First-principles data

1. ZrTiPd2Cu2Al2 (P-4m2), uniaxial [001] strain of +2.25%: HSE12s computed energy band gap 0.00 eV
2. KHSe (P21/m), on the lattice of RbHSe: DFT-r2SCAN θD^el 150.4 K
3. C6H18B3Cl6N3Ge3 (R3c): r2SCAN+D3(BJ) G_VRH 5.51 GPa, Hill-averaged Young's modulus 14.08 GPa, C11 22.15 GPa, C12 8.34 GPa, C13 5.67 GPa
4. rhombohedral La2MnNiO6 (R-3): DFT-PBEsol ΔEf -2.58 eV/atom
5. Ti3GaN2 (P63/mmc), at 7.5 GPa: HISS computed energy band gap 0.00 eV
6. V2TiZr2N5 (R3m), uniaxial [0001] strain of +1.5%: SG4 volume 10.0 Å^3/atom
7. Sc3Au2Zn4 (C2/m): DFT-HSE06 volume 17.9 Å^3/atom
8. Fe5GaAl2 (P4/mmm): DFT-PBEsol a-axis lattice constant 5.638 angstrom, c 5.641 angstrom, mass per unit volume 7.464 g/cm^3, mean distance to the closest neighbouring atom 2.440 angstrom
9. Ti2Mo5 (C2/m): DFT-HSE06 density of states within about 0.2 eV of the Fermi energy 0.607 states/eV per atom
10. CrOCl, two-dimensional crystal, in-plane uniaxial ε = +1%, ⊥ shortest lattice translation, other dimensions kept constant: LAK CBM depth below vacuum 4.93 eV
11. CsAgAu2Se2 (C2/c): DFT-HSE06 volume 34.8 Å^3/atom
12. ordered Si0.5Ge0.5 (P-4m2): MS2 computed energy band gap 0.75 eV [experiment: Si0.5Ge0.5 (alloy, amorphous): optical gap = 1.45 eV (film, hydrogenated a-Si,Ge:H, about 50 at.% Ge, glow discharge, Tauc plot)]
13. WAg2Ni2 (C2/m), -1% isotropic strain within the (001) plane: DFT-r2SCAN a-axis lattice constant 8.629 angstrom, lattice constant b 3.286 angstrom, c 6.610 angstrom, mass per unit volume 12.10 g/cm^3, mean distance to the closest neighbouring atom 2.508 angstrom, shortest W–neighbor distance in the first coordination shell 2.464 angstrom
14. K2Ti4O9 (C2/m), uniaxial [010] strain of -2.4%: DD-RSH-CAM computed direct gap Eg,dir 6.781 eV [experiment: unstrained K2Ti4O9 (C2/m): band gap = 3.54 eV (optical absorption edge)]
15. PdS2 (Pnnm), +3.6% equibiaxial strain in (100), other strain components zero: DFT-PBEsol density of states within about 0.2 eV of the Fermi energy 0.576 states/eV per atom, E(ε) − E(0) 30.76 meV/atom, average in-plane stress (tensile positive) 7.258 GPa
16. Ti2FeCo2 (Immm), uniaxial [001] strain of +2%: SevenNet-l3i5 (machine-learned potential) E(ε) − E(0) 2.663 meV/atom, uniaxial stress σ (positive in tension) 3.144 GPa